Computed values

PET-OMat-S (machine-learned potential) predicts that zinc-blende GaAs [F-43m] (-1.5% biaxial strain in the (001) plane) has an energy relative to the unstrained cell of 3.632 meV/atom and a mean in-plane stress, positive in tension of -1.629 GPa. PBEsol gives Ru$_{5}$Pt$_{3}$ [No. 187] ((0001)-plane biaxial strain: -1%) a volume of 13.8 Å³ per atom. PET-OMAD-S (machine-learned potential) predicts that orthorhombic MgSiN2 [Pna21] (-0.5% biaxial strain in the (010) plane) has a volume of 10.6 Å³ per atom. PBEsol predicts that TiTaMo [Imma] (+3.6% shear strain between [100] and [001]) has a density of states within about 0.2 eV of the Fermi level of 0.841 states/eV per atom, an energy relative to the unstrained cell of 3.254 meV/atom and a shear stress of 1.771 GPa. PBEsol predicts that trigonal BaSi$_{2}$ has a density of 4.345 g/cm³, a mean distance to the nearest neighbour of 2.702 Å, a lattice constant a of 4.047 Å, a lattice constant c of 5.215 Å and a mean distance from the Si site to its 3 nearest neighbours of 2.409 Å. Experimentally, it has a density of 4.26 g/cm³ (high-pressure form, EuGe2 type) and a = 4.065, c = 5.347 Å (polycrystal, powder XRD). r2SCAN gives Ag$_{5}$CdSn$_{2}$ [No. 25] a density of states within about 0.2 eV of the Fermi level of 0.234 states/eV per atom. PBEsol gives LaLuO$_{3}$ [No. 156] (+2% strain along the [0001] axis, no transverse cell relaxation) a mean distance to the nearest neighbour of 2.280 Å, a shortest distance from Lu to its first shell of neighbours of 2.160 Å and a longest distance from Lu to its first shell of neighbours of 2.195 Å. HSE06@PBE predicts that an ultrathin sheet of CdZnF$_{4}$ (uniaxially strained by +1.2% along a shortest lattice vector) has an electron affinity of 4.34 eV. PW91 predicts that HfZrCN [No. 160] ((0001)-plane biaxial strain: +2%) has a calculated band gap of 0.00 eV. PBEsol predicts that Fe$_{3}$S$_{4}$ [No. 216] has a net magnetic moment of 0.43 μB per atom. In the lab, Fe3S4 (Fd-3m) shows a net moment of 0.534 μB/atom (at 5 K, from the saturation magnetisation, on a powder of microcrystals). PBE+D3(BJ) predicts that BiSbTe$_{3}$ [No. 8] has a formation energy of -0.12 eV per atom. MACE-MPA-0 (machine-learned potential) gives Mg$_{2}$Pd [No. 180] a bulk modulus of 65 GPa. LDA predicts that Li4Fe3CoSe8 [R-3m] has a net magnetic moment of 0.19 μB per atom. B3PW91 predicts that Zn$_{2}$SeTe [No. 156] has a calculated band gap of 1.68 eV. Experiment gives ZnSe0.5Te0.5 (alloy, F-43m) a band gap of 2.12 eV. LDA gives Cd3SeTe2 [P3m1] (-3.6% uniaxial strain along [0001], other dimensions held) a lowest optical phonon at the zone centre (negative if imaginary) of 25.43 cm⁻¹. HSE06@PBE predicts that an ultrathin sheet of CdI$_{2}$ (both in-plane lattice constants changed by +1%) has an electron affinity of 3.50 eV. PBEsol+U predicts that NaCuO [No. 139] ((100)-plane biaxial strain: -1.5%) has a calculated smallest direct gap of 1.567 eV. PET-OMAD-S (machine-learned potential) predicts that GeBiSb$_{3}$Se$_{7}$ [No. 156] (remark: doubtful: it includes the strain energy of another functional's geometry) has a formation energy of -0.27 eV per atom. PBEsol predicts that Ba$_{2}$CuWO$_{6}$ [No. 225] (applied [110]–[001] shear of +1.2%) has a calculated band gap of 0.00 eV. PBE predicts that X1-Lu$_{2}$SiO$_{5}$ ((001)-plane biaxial strain: -0.75%) has a longest distance from Si to its first shell of neighbours of 1.677 Å and a strain normal to the (001) plane of 0.678 %. r2SCAN predicts that MgCd$_{3}$ZnTe$_{5}$ [No. 8] ((001)-plane biaxial strain: -1%) has a mean electron effective mass of 0.12 electron masses. rVV10 predicts that SnMoS$_{2}$Se$_{2}$ [No. 156] ((0001)-plane biaxial strain: -0.75%) has a density of states within about 0.4 eV of the Fermi level of 0.274 states/eV per atom, an energy relative to the unstrained cell of 0.991 meV/atom and a mean in-plane stress, positive in tension of -0.793 GPa. PBE+SOC gives TlInBi$_{2}$ [No. 123] (remark: doubtful: the k-mesh, or the interpolation on it, may be too coarse) a density of states within about 0.2 eV of the Fermi level of 0.511 states/eV per atom and a mean Fermi velocity of 5.277 10⁵ m/s. PBE+D3 gives AlBN$_{2}$ [No. 156] a formation energy of -1.07 eV per atom. revPBE+D3(BJ) predicts that Sn$_{3}$GeSi$_{2}$N$_{8}$ [No. 6] ((100)-plane biaxial strain: +1.5%) (remark: doubtful) has a hole mass (harmonic mean over directions) of 1.617 m_e. HSE06@PBE gives Zn2KBO3Cl2 [R32] a calculated smallest direct gap of 6.113 eV. PBE gives Si2GeSn [R3m] (+3% shear strain between [11-20] and [0001]) a calculated band gap of 0.00 eV. revTPSS gives an ultrathin sheet of HfTiS$_{2}$Se$_{2}$ (both in-plane lattice constants changed by -0.8%) an ionization potential of 5.59 eV. PBEsol predicts that Ru$_{6}$MoSi$_{6}$ [No. 191] (same cell size and shape as Co$_{6}$MoSi$_{6}$) (remark: doubtful: the average over energy may be far from the value at the Fermi level itself, and can even change the other way) has a density of states within about 0.4 eV of the Fermi level of 0.640 states/eV per atom. PBE+D3 predicts that B2NAs [Cmm2] (on the lattice of B2NP) has a density of states within about 0.2 eV of the Fermi level of 0.043 states/eV per atom. PBEsol predicts that Cd3S2Se [I-4m2] has an elastic constant C33 of 70.14 GPa, an elastic constant C44 of 24.28 GPa, a Poisson's ratio (Hill average) of 0.370, a longitudinal speed of sound in a polycrystal of 3.963 km/s, a transverse speed of sound in a polycrystal of 1.803 km/s and an elastic Debye temperature of 204.4 K. rev-vdW-DF2 predicts that HgZnSeTe [No. 156] ((11$\bar{2}$0)-plane biaxial strain: -1.5%) has a lowest optical phonon at the zone centre (negative if imaginary) of 32.15 cm⁻¹.